LDA run on titanium platinum phosphide TiPt₅P in P4/mmm finished: density of electronic states g(E) within roughly 0.2 eV on either side of the Fermi level = 0.623 states/eV per atom
PBEsol run on ordered ScZrSe₁.₅S₁.₅ in Pm (remark: doubtful) finished: density of electronic states g(E) within roughly 0.2 eV on either side of the Fermi level = 0.271 states/eV per atom
LDA run on D019 Ir₃W (remark: doubtful) finished: density of electronic states g(E) within roughly 0.2 eV on either side of the Fermi level = 0.606 states/eV per atom
rev-vdW-DF2 run on Ti3Se5Te in R3 finished: density of electronic states g(E) within roughly 0.2 eV on either side of the Fermi level = 0.393 states/eV per atom
r²SCAN+rVV10 run on AlBSb₂ in R3m finished: density of electronic states g(E) within roughly 0.2 eV on either side of the Fermi level = 0.026 states/eV per atom
HSE06+D3(BJ) run on Hf₂NbS₃Te₃ in P3m1 finished: density of electronic states g(E) within roughly 0.2 eV on either side of the Fermi level = 0.358 states/eV per atom
rev-vdW-DF2 run on HgSnS2 in Amm2 finished: density of electronic states g(E) within roughly 0.2 eV on either side of the Fermi level = 0.395 states/eV per atom, Fermi-surface average of v_F = 6.315 10⁵ m/s
PBEsol run on lanthanum indium carbide La₆In₂C in Fm3̄m finished: density of electronic states g(E) within roughly 0.2 eV on either side of the Fermi level = 0.979 states/eV per atom
r²SCAN run on Cr-Co compound Cr₈Co in I4/mmm, ε_biax = +3% in the (001) plane (remark: doubtful) finished: density of electronic states g(E) within roughly 0.2 eV on either side of the Fermi level = 0.752 states/eV per atom, spin polarization ratio near the Fermi energy = 14.49 %, maximum spin magnetic moment on a single atom = 1.693 μ_B, strain energy E_s = 25.74 meV per atom, mean in-plane stress σ_∥ (positive = tensile) = 11.54 GPa
r²SCAN run on C₂PbSiTi₄ in P6̄m2 finished: density of electronic states g(E) within roughly 0.2 eV on either side of the Fermi level = 0.399 states/eV per atom, G_Hill = 103.0 GPa, isotropic Young's modulus in the Voigt–Reuss–Hill (VRH) scheme = 251.9 GPa, elastic stiffness c11 = 290.8 GPa, elastic stiffness c12 = 82.03 GPa, elastic stiffness c13 = 82.02 GPa
TPSS run on Pb2SnZnTe4 in P4/mmm, at 8 GPa finished: density of electronic states g(E) within roughly 0.2 eV on either side of the Fermi level = 0.207 states/eV per atom
LDA run on Ge₂NbSi₂Ti in C2, [010] axis strained uniaxially by -2.4% finished: density of electronic states g(E) within roughly 0.2 eV on either side of the Fermi level = 0.284 states/eV per atom
HISS run on Sr2Au3Ag4 in Fmmm finished: density of electronic states g(E) within roughly 0.2 eV on either side of the Fermi level = 0.291 states/eV per atom
GAM run on lanthanum iron oxide LaFeO₃ in R3̄c finished: density of electronic states g(E) within roughly 0.2 eV on either side of the Fermi level = 0.241 states/eV per atom, spin polarization ratio near the Fermi energy = -19.21 %, maximum spin magnetic moment on a single atom = 3.998 μ_B; vs expt.: LaFeO3 (Pnma): ordered moment = 4 μB (for Fe, 290 K, neutron powder diffraction)
rVV10 run on ordered In₂S₀.₅Se₀.₅Te₂ in Cm finished: density of electronic states g(E) within roughly 0.2 eV on either side of the Fermi level = 0.214 states/eV per atom
PBEsol run on Ta-W compound TaW₇ in C2/m, [100] axis strained uniaxially by -1.6% finished: density of electronic states g(E) within roughly 0.2 eV on either side of the Fermi level = 0.383 states/eV per atom, strain energy E_s = 4.523 meV per atom, uniaxial stress σ (positive in tension) = -5.946 GPa
WC run on barium germanide BaGe₂ in P3̄m1 finished: density of electronic states g(E) within roughly 0.2 eV on either side of the Fermi level = 0.095 states/eV per atom
LDA run on γ′-Co₃Ti, [111] axis strained uniaxially by +0.75% finished: density of electronic states g(E) within roughly 0.2 eV on either side of the Fermi level = 1.468 states/eV per atom, Fermi-surface average of v_F = 2.259 10⁵ m/s, maximum spin magnetic moment on a single atom = 0.000 μ_B
PBEsol run on ordered Hf₀.₅Ti₀.₅Au in C2/m (remark: doubtful: it relaxed to a cell whose proportions differ from the given one's by over 8%) finished: density of electronic states g(E) within roughly 0.2 eV on either side of the Fermi level = 0.800 states/eV per atom, spin polarization ratio near the Fermi energy = 16.45 %, maximum spin magnetic moment on a single atom = 0.767 μ_B
MS1 run on MgYPd in P63/mmc finished: density of electronic states g(E) within roughly 0.2 eV on either side of the Fermi level = 0.762 states/eV per atom, energy difference ΔE with respect to the P6̄2m phase = 102.2 meV per atom
PBEsol run on Sc5C in R-3m, +4.5% shear strain between [11-20] and [1-100] finished: density of electronic states g(E) within roughly 0.2 eV on either side of the Fermi level = 1.346 states/eV per atom, strain energy E_s = 5.545 meV per atom, shear stress component = 1.896 GPa
SG4 run on Sc3Cu2Zn in P4/mmm finished: density of electronic states g(E) within roughly 0.2 eV on either side of the Fermi level = 0.737 states/eV per atom
HSE06 run on barium titanium arsenide BaTiAs₂ in P6₃/mmc, with the lattice vectors of BaHfAs₂ finished: density of electronic states g(E) within roughly 0.2 eV on either side of the Fermi level = 0.134 states/eV per atom
r²SCAN run on Nb-W-Mo compound NbW₃Mo in Fmm2, under an applied pressure of 8 GPa finished: density of electronic states g(E) within roughly 0.2 eV on either side of the Fermi level = 0.409 states/eV per atom